DFT results

* BaAg2TiF8 (P2/m), -0.75% biaxial strain in the (100) plane: r2SCAN (remark: without LO-TO splitting) highest optical phonon frequency at Γ 591 cm^-1
* orthorhombic InB3Sb2As2 (No. 38): r2SCAN N(E) within ~0.2 eV of EF 0.166 states/eV per atom
* MgCdZn2S4 (R3m), -1.2% uniaxial strain along [11-20]: r2SCAN strain energy 0.687 meV per atom, uniaxial stress (tension positive) -0.849 GPa
* C40 VSi2 (P6222): r2SCAN+rVV10 E_form -0.49 eV atom⁻¹ [observed: formation enthalpy = -112 kJ/mol (give or take 0.021, by high-temperature calorimetry)]